## CaRhIrP2 (space group P3_221)
DFT (r2SCAN) results
mean Bader charge (Ca): 1.46 e
mean Bader charge (Rh): -0.30 e
mean Bader charge (Ir): -0.61 e
mean Bader charge (P): -0.27 e

## HfCu8In3 (space group R3m)
DFT (r2SCAN) results
mean interband ε2 from 800 to 2500 nm: 64

## EuSnSbO6 (space group P312)
DFT (r2SCAN) results
mean electron effective mass: 8.80 m_e

## ZrSnF6 (space group Cmme)
r2SCAN+rVV10 results
calculated least direct gap with spin-orbit coupling: 4.49 eV

## CaPtSi (space group P2_13)
DFT (r2SCAN) results
unscreened plasma energy of free electrons: 2.86 eV
lowest plasmon: 13.36 eV
sunlight absorbed by an opaque piece: 47 %
daylight through a 10 nm film: 25 %
mean interband ε2 from 800 to 2500 nm: 25

## Ta2Ru5B2P (space group P4/mbm)
DFT (r2SCAN) results
plasma frequency: 3.34 eV
rms Fermi velocity: 4.92 ×10⁵ m/s
resistivity times mean free path: 23.1 ×10⁻¹⁶ Ω m²
lowest plasma frequency: 2.02 eV
highest plasma frequency: 5.02 eV
resistivity times mean free path along best axis: 10.9 ×10⁻¹⁶ Ω m²

## Ba2MgAu2 (space group Ibam)
DFT (r2SCAN) results
wavelength (dip in reflectance): 740 nm
reflectance (dip in reflectance): 58 %

## MgPtNpO6 (space group P-31c)
DFT (r2SCAN) results
effective density of valence states at 300 K: 2.6e+21 per cm³
distance to the next valence band of its spin: 0.00 eV
distance to the valence top of the other spin: 0.06 eV

## LaNiPtAl5 (space group Imm2)
DFT (r2SCAN) results
electrons per atom (filled shells, Pt 5d): 9.0
band centre from the Fermi level (filled shells, Pt 5d): -4.67 eV
electrons per atom (filled shells, Al 3p): 2.2
band centre from the Fermi level (filled shells, Al 3p): -3.65 eV

## CuAu (space group Pm-3m)
DFT (r2SCAN) results
volume: 15 Å³/atom
experiment: CuAu (P4/mmm): volume 14.39 Å³/atom (diffraction)

## Ag2NiCr2Se6 (space group C2/m)
DFT (r2SCAN) results
field gradient Vzz (Cr): 1.56 ×10²¹ V/m²
field gradient's asymmetry (Cr): 0.08
quadrupole coupling size (Cr): 5.67 MHz
highest NQR line (Cr): 2.84 MHz

## C16H16N2O5Zn (space group P-1)
r2SCAN+rVV10 results
electron density of states mass: 13 m_e
effective density of conduction states at 300 K: 1.2e+21 per cm³
distance to the next conduction band: 0.00 eV
hole mass: 25 m_e
hole density of states mass: 19 m_e
effective density of valence states at 300 K: 2e+21 per cm³

## C17H18ClNO (space group P-1)
r2SCAN+rVV10 results
electron mass (at 14° from c): 6.3 m_e
electron mass (at 12° from the normal to the bc plane): 20 m_e
electron mass (at 18° from b): 30 m_e

## ordered Hg0.5Zn0.5O (space group I-42d)
DFT (r2SCAN) results
reflectance (450 nm): 16 %
reflectance (550 nm): 16 %
reflectance (633 nm): 17 %
reflectance (650 nm): 17 %

## CaCoC (space group P2_1/c)
DFT (r2SCAN) results
colour CIELAB (L*): 72
colour CIELAB (a*): -1
colour CIELAB (b*): 0.00
colour CIELAB (C*): 1

## C32H26N2O2S4 (space group P-1)
hybrid DFT (HSE06) results
calculated band gap: 1.3 eV